Calculated properties

## YMoPb (No. 129)
SevenNet-l3i5 (machine-learned potential) results
remark: doubtful: it relaxed to a cell whose proportions differ from the given one's by over 8%
lowest optical phonon at the zone centre (negative if imaginary): -107.8 cm⁻¹

## MgHg6Se5Te2 (R3m)
SevenNet-l3i5 (machine-learned potential) results
lowest optical phonon at the zone centre (negative if imaginary): 13.74 cm⁻¹

## WMoS3Se (No. 156), under uniaxial strain of +3.6% in the [0001] direction
rev-vdW-DF2 results
lowest optical phonon at the zone centre (negative if imaginary): 20.98 cm⁻¹

## LaBiAl2O6 (No. 44), under uniaxial strain of -1.5% in the [100] direction
HSE06 results
lowest optical phonon at the zone centre (negative if imaginary): 55.97 cm⁻¹

## Ca3Cu2Ga (No. 123)
r2SCAN results
lowest optical phonon at the zone centre (negative if imaginary): 76.40 cm⁻¹

## Ba3MgO (Pm-3m), +1% biaxial strain in the (001) plane
HSE06 results
lowest optical phonon at the zone centre (negative if imaginary): -50.54 cm⁻¹

## Au3AgZn4 (R-3m), at 10 GPa
r2SCAN results
lowest optical phonon at the zone centre (negative if imaginary): 54.10 cm⁻¹

## Au2Al3 (No. 164)
EAM (force field) results
lowest optical phonon at the zone centre (negative if imaginary): 63.63 cm⁻¹

## LuH2Br (No. 166)
r2SCAN+D3(BJ) results
lowest optical phonon at the zone centre (negative if imaginary): 46.37 cm⁻¹

## In3GaP3As (No. 8), at the lattice parameters of In3GaP3Sb
r2SCAN results
lowest optical phonon at the zone centre (negative if imaginary): 55.24 cm⁻¹

## zinc-blende GaAs (F-43m), +6.75% shear strain between [001] and [110]
PBEsol+D3 results
lowest optical phonon at the zone centre (negative if imaginary): 263.9 cm⁻¹

## K2CaTa2O7 (No. 139)
r2SCAN results
lowest optical phonon at the zone centre (negative if imaginary): -82.85 cm⁻¹
mean electronic relative permittivity: 3.831
long-wavelength refractive index (mean over directions): 1.957
birefringence (extraordinary less ordinary index): -0.102

## KRhF6 (No. 148), under 20 GPa pressure
HSE06 results
lowest optical phonon at the zone centre (negative if imaginary): -520.1 cm⁻¹

## CdHgZn2S4 (No. 160)
HSE06 results
lowest optical phonon at the zone centre (negative if imaginary): 30.59 cm⁻¹

## CdAlSbSe (R3m), -2% biaxial strain in the (0001) plane
HSE06 results
lowest optical phonon at the zone centre (negative if imaginary): 44.99 cm⁻¹

## K2NbF4 (No. 139)
r2SCAN results
lowest optical phonon at the zone centre (negative if imaginary): -94.24 cm⁻¹

## A15 Ta3Au (Pm-3n), +1% biaxial strain in the (001) plane
EAM (force field) results
lowest optical phonon at the zone centre (negative if imaginary): 64.47 cm⁻¹

## LuScGe2O7 (C2), on the lattice of LaScGe2O7
SevenNet-0+D3(BJ) (machine-learned potential) results
lowest optical phonon at the zone centre (negative if imaginary): 68.58 cm⁻¹

## NbPdGe (No. 107)
PBEsol results
lowest optical phonon at the zone centre (negative if imaginary): 121.2 cm⁻¹

## In2B3P4As (R3m)
r2SCAN results
lowest optical phonon at the zone centre (negative if imaginary): 37.40 cm⁻¹

## alpha-cristobalite GeO2 (P41212), +3% biaxial strain in the (110) plane, other dimensions held
r2SCAN+D3(BJ)-ATM results
lowest optical phonon at the zone centre (negative if imaginary): 69.52 cm⁻¹
mean electronic relative permittivity: 2.731
long-wavelength refractive index (mean over directions): 1.653
experiment: unstrained GeO2 (P42/mnm): electronic permittivity 4.1 (in the basal plane); unstrained GeO2 (amorphous): refractive index 1.571

## Li2SiN2 (I4/mmm)
LDA results
lowest optical phonon at the zone centre (negative if imaginary): 213.3 cm⁻¹

## Y2ScCu3 (No. 123)
PET-OMAD-S (machine-learned potential) results
lowest optical phonon at the zone centre (negative if imaginary): 76.41 cm⁻¹

## TiBiS2 (No. 187), [11-20]–[0001] shear strain: +5.4%
HSE06 results
lowest optical phonon at the zone centre (negative if imaginary): 43.07 cm⁻¹

## Pt5Au (No. 123), ε_biax = -1.2% in the (001) plane
r2SCAN results
lowest optical phonon at the zone centre (negative if imaginary): 38.35 cm⁻¹

## calcium pyrophosphate (Ca2P2O7) (No. 12)
PBEsol results
lowest optical phonon at the zone centre (negative if imaginary): 94.88 cm⁻¹
mean electronic relative permittivity: 2.803
long-wavelength refractive index (mean over directions): 1.674
experiment: Ca2P2O7 (phase not stated): refractive index 1.6

## Y2ScPt6Pd3 (C2/m), +0.75% biaxial strain in the (010) plane
PBEsol results
lowest optical phonon at the zone centre (negative if imaginary): 73.00 cm⁻¹

## YCd2SbO6 (R3)
HSE06 results
lowest optical phonon at the zone centre (negative if imaginary): 88.42 cm⁻¹

## Sn2CGe (No. 186), ε_biax = -3.6% in the (10-10) plane
LDA results
lowest optical phonon at the zone centre (negative if imaginary): 34.83 cm⁻¹

## YInO3 (Pnma), +3% biaxial strain in the (001) plane
HSE06 results
lowest optical phonon at the zone centre (negative if imaginary): 83.52 cm⁻¹

## SnCl3Br (No. 31), under 3 GPa pressure
r2SCAN+D3(BJ) results
lowest optical phonon at the zone centre (negative if imaginary): 42.97 cm⁻¹

## cobalt distannide (CoSn2) (No. 140), under uniaxial strain of -1.5% in the [110] direction
PBEsol results
lowest optical phonon at the zone centre (negative if imaginary): 104.5 cm⁻¹